Calculated properties

1. Y2Ni2Al (Immm), (001) surface, no spin: r2SCAN work function 2.4 eV
2. cubic CdO (#221): PBE0 volume 12 Å³/atom; vs experiment: CdO (Fm-3m): volume = 12.95 Å³/atom (diffraction)
3. triclinic V₅MgO₁₂ (#1): r2SCAN+U (remark: the magnetic order is undecided) largest atomic moment 1.49 μB, magnetisation 0.14 T, lead of parallel spins over the best other order 1 meV per magnetic atom
4. trigonal HgSb₂ (#164): Eliashberg theory (on r2SCAN's linear response, with PBEsol's spin-orbit correction) Sommerfeld coefficient γ in r2SCAN, with any correction for spin-orbit coupling 3.79 mJ/(mol K²), superconducting temperature by anisotropic Eliashberg theory in r2SCAN, with any correction for spin-orbit coupling 2.5 K, electron-phonon coupling λ 0.80, superconducting temperature by isotropic Eliashberg theory 2.5 K, spread of the superconducting gap over the Fermi surface in r2SCAN, with any correction for spin-orbit coupling 21 %, London penetration depth without defects in r2SCAN, with any correction for spin-orbit coupling 55 nm
5. orthorhombic NaRb₃Te₂ (121) surface (#72): r2SCAN surface energy 0.2 J/m2
6. tetragonal NbTi₂Sb (#123): PBEsol volume 18 Å³/atom
7. Sc4Mg3Fe (P4/mmm): r2SCAN, with independent particles film's extinction coefficient k at 365 nm 2.36, film's refractive index n at 365 nm 1.67
8. CaRhO3 (Cmcm): r2SCAN bulk modulus 175 GPa
9. monoclinic Ir₃ZrSi₂ (#12): r2SCAN+rVV10 ratio of the second-greatest to the greatest of the three principal plasma energies 0.91, share of sunlight that a flat surface absorbs 49 %, transmittance of daylight through a film 10 nm thick 23 %, plasmonic quality −ε1/ε2 at 633 nm 0.00, reflectance at 633 nm 48 %, contrast of the reflectance between polarisations at 633 nm 6 points
10. Ba2Pb3O8 (C2/m): HSE06 theoretical least direct gap 2.71 eV
11. monoclinic BiTlP₂Se₆ (#14), wavelength: 355, thickness: 2000, diameter: 50, bias: 3, gap: HSE06, bands: semilocal: a photodiode's simulation (drift-diffusion, with HSE06's gap and AMSET on r2SCAN's bands) photodiode bandwidth 0.32 GHz, quantum efficiency at 355 nm 100 %, bandwidth-efficiency product 0.32 GHz, saturation current density 28.0 A/cm²
12. orthorhombic TiGeO₄ (#65): HSE06 lattice thermal conductivity in its best direction at 300 K by the Boltzmann equation in HSE06 26.87 W/(m K)
13. orthorhombic InLaO₃ (#62): an independent-particle absorption spectrum (r2SCAN+rVV10, shifted to HSE06's gap) theoretical height of the onset of absorption above the band gap 0.45 eV, birefringence at 589 nm 0.032, refractive index at 589 nm 2.09
14. triclinic SnHf₃O₈ (#2): r2SCAN net moment 0.0 μB/atom
15. triclinic Nb₆Sr₁₄O₂₉ (#1): r2SCAN+rVV10 density 5.23 g/cm³, energy above competing phases 0 meV/atom, cohesive energy 6.29 eV/atom
16. diopside (CaMgSi2O6) (C2/c): MPB, on r2SCAN with the gap of HSE06 shortest wavelength at which a waveguide's dispersion is anomalous 572 nm
17. gamma-Ni₃Mo: r2SCAN, from the Fermi surface mean plasma frequency 3.90 eV
18. orthorhombic Ru₂NdB₂ (#70): r2SCAN (remark: 4f moments left out) net moment 0.0 μB/atom
19. orthorhombic YSr₂O₃ (#71): r2SCAN shear modulus 72 GPa, Young's modulus 177 GPa
20. monoclinic BaP₂ (#14): r2SCAN+rVV10 energy of formation -1.0 eV/atom
21. tetragonal MoSc₂O₆ (#136): HSE06 lattice thermal conductivity along a at 300 K by the Boltzmann equation in HSE06 4.83 W/(m K), lattice thermal conductivity along b at 300 K by the Boltzmann equation in HSE06 4.83 W/(m K), lattice thermal conductivity along c at 300 K by the Boltzmann equation in HSE06 5.21 W/(m K), free path beyond which half of the heat is carried at 300 K by the Boltzmann equation in HSE06 7.2 nm, mean lattice thermal conductivity with one isotope of each element at 300 K by the Boltzmann equation in HSE06 4.98 W/(m K), share of the heat-carrying phonons' scattering that is by four-phonon collisions at 300 K by the Boltzmann equation in HSE06 13.3 %
22. trigonal Al₂FeSe₄ (#164): r2SCAN+rVV10 energy of formation -0.8 eV/atom
23. Cu7Zn9 (Pm-3m): r2SCAN width of the clear window above the lowest plasmon 0.00 eV, width of the hyperbolic range of photon energy 0.00 eV, chroma C* 36, lightness L* 78, redness a* 36, yellowness b* 3
24. orthorhombic PdSr₃Na₂ (#65): r2SCAN energy of formation -0.2 eV/atom
25. orthorhombic Ag₂SbSe₃ (101) surface (#62): r2SCAN+rVV10 work function 5.0 eV
26. hexagonal RhV₂C (#194): r2SCAN density 7.92 g/cm³, energy above competing phases 14 meV/atom, cohesive energy 6.15 eV/atom, states at Fermi level 0.77 per eV per atom
27. Bi2(SO4)3 (C2/c): r2SCAN with independent particles and HSE06's gap, where absorption reaches 1 per μm (remark: by direct transitions alone, 0.05 eV above the indirect gap) photon energy at which absorption reaches 1 per μm 6.06 eV
28. α-MoSi₂: r2SCAN+rVV10 density 6.33 g/cm³, energy above competing phases -158 meV/atom, cohesive energy 5.71 eV/atom, states at Fermi level 0.07 per eV per atom; vs experiment: density = 6.2 g/cm³ (pore-free)
29. monoclinic Sc₆AsSe₅ (#12): r2SCAN density 5.00 g/cm³, energy above competing phases 13 meV/atom, cohesive energy 5.11 eV/atom, states at Fermi level 0.49 per eV per atom
30. Nd5Se7 (C2/m): r2SCAN volume 29 Å³/atom
31. cubic Ga₃Dy (#221): r2SCAN bulk modulus 75 GPa
32. LiPN2 (I-42d): HSE06+D3 energy of formation -1.0 eV/atom